* inverse spinel Mn2FeO4 [No. 74]: r2SCAN ρ_calc 4.99 g/cm³, signed distance to the hull of all other phases (positive above) 22 meV/atom, E_coh 5.13 eV/atom
* Mn3IrPd2 [No. 123]: PBE ρ_calc 11.11 g/cm³, signed distance to the hull of all other phases (positive above) 9 meV/atom, E_coh 4.70 eV/atom, N(EF) 0.24 per eV per atom
* tetragonal lanthanum niobate: HSE06 calculated direct gap Eg^dir 5.84 eV [measured: LaNbO4 (C2/c): optical gap 4.35 eV (from a fit that allows for excitons, at an unstated temperature, by diffuse reflectance, on a powder)]
* Pt2TeI2 [No. 119]: r²SCAN+D4 ΔEf -0.23 eV/atom
* CsAuS [No. 63]: r²SCAN, on the structure from r²SCAN+rVV10 electronic contribution to the dielectric constant (r2SCAN) 4.30
* KCuZrSe3 [Cmcm]: HSE06 calculated band-gap energy 1.03 eV [measured: band gap 0.9 eV (powder, diffuse reflectance)]
* Sr2Co2O5 [No. 125]: r²SCAN+U ρ_calc 5.31 g/cm³, signed distance to the hull of all other phases (positive above) 42 meV/atom
* BaCoN [No. 62]: r2SCAN (remark: the magnetic order is undecided) net magnetization 0.59 μB per atom
* NiMnSe2 [No. 26]: r²SCAN+rVV10 largest atomic magnetic moment 4.15 μB, net magnetization 0.40 T, magnitude of the spin polarization at the Fermi level 100 %, energy gain of the FM state over the most stable alternative spin configuration 30 meV per magnetic atom
* PtGeTe [No. 4], spin-restricted: r²SCAN+rVV10 ρ_calc 10.48 g/cm³, E_coh 4.71 eV/atom, N(EF) 0.00 per eV per atom
* manganese dioxide (MnO2) [No. 162]: r2SCAN ΔEf -1.94 eV/atom [measured: MnO2 (phase not stated): formation enthalpy -125.4 kcal/mol (298 K)]
* Cd5Al3B4 [P-6m2]: r2SCAN ρ_calc 6.34 g/cm³, signed distance to the hull of all other phases (positive above) 68 meV/atom, E_coh 3.37 eV/atom, N(EF) 0.22 per eV per atom
* CrBr2F [No. 71]: r²SCAN+rVV10 volume per atom 21.4 A^3/atom
* SrGeN2 [No. 119]: r2SCAN ρ_calc 5.95 g/cm³, E_coh 4.29 eV/atom
* ZnTe [P42/mnm]: r²SCAN+rVV10 volume per atom 29.6 A^3/atom [measured: ZnTe (F-43m): volume 28.22 Å³/atom (diffraction)]
* TlLuSe2 [No. 227]: r²SCAN+rVV10 ΔEf -1.48 eV/atom
* Li3FeO4 [No. 13]: r²SCAN+U ΔEf -1.81 eV/atom
* RbNaZn2Sb2 [P-3m1]: r2SCAN volume per atom 29.6 A^3/atom
* Na2MgSn [P63/mmc]: HSE06 calculated band-gap energy 0.27 eV
* K2BaSiO4 [No. 140], compare: mixture: RPBE against the same mixture ΔE_RPBE vs. competing-phase mixture 60 meV/atom
* barium digermanide (BaGe2) [No. 212]: PBE ρ_calc 5.47 g/cm³, signed distance to the hull of all other phases (positive above) 44 meV/atom, E_coh 3.62 eV/atom [measured: BaGe2 (orthorhombic BaSi2 type, Pnma): density 5.14 g/cm³]
* NaTiO2F [No. 33]: r2SCAN ρ_calc 3.63 g/cm³, E_coh 5.60 eV/atom
* lithium iron(III) oxide (LiFeO2) [No. 122]: PBE+U largest atomic magnetic moment 3.59 μB, net magnetization 0.00 T, energy gain of the FM state over the most stable alternative spin configuration -334 meV per magnetic atom [measured: LiFeO2 (tetragonal, I41/amd): ordered moment 4.5 μB (for Fe, 77 K)]
* Gd3PbC [No. 221]: r2SCAN net magnetization 4.39 μB per atom
* SrPbV2O6 [No. 107]: r²SCAN+U largest atomic magnetic moment 0.71 μB, net magnetization 0.00 T, energy gain of the FM state over the most stable alternative spin configuration -28.2 meV per magnetic atom
* TiMnGe [No. 189]: r2SCAN largest atomic magnetic moment 3.37 μB, net magnetization 0.66 T, magnitude of the spin polarization at the Fermi level 23 %, energy gain of the FM state over the most stable alternative spin configuration 118 meV per magnetic atom
* Nb2Br7F3 [No. 5]: an optimally tuned hybrid with spin-orbit coupling calculated band-gap energy 3.84 eV
* NiMn(CO3)2 [No. 148], transition: Curie: r²SCAN+U fit to orders θCW (fit to energies of magnetic configurations) -30 K, magnon bandwidth from energy mapping 13 meV, spin wave stiffness coefficient from exchange constants fitted to spin configurations 36 meV Å²
* KPd2In3 [R-3m]: r²SCAN+rVV10 ΔEf -0.38 eV/atom
* YMnFe [No. 74]: r2SCAN ΔEf 0.07 eV/atom
* BiSc2Se3I3 [P21/m]: r²SCAN+D4 ΔEf -1.30 eV/atom
* AuCrF5 [No. 15]: r²SCAN+U volume per atom 13.6 A^3/atom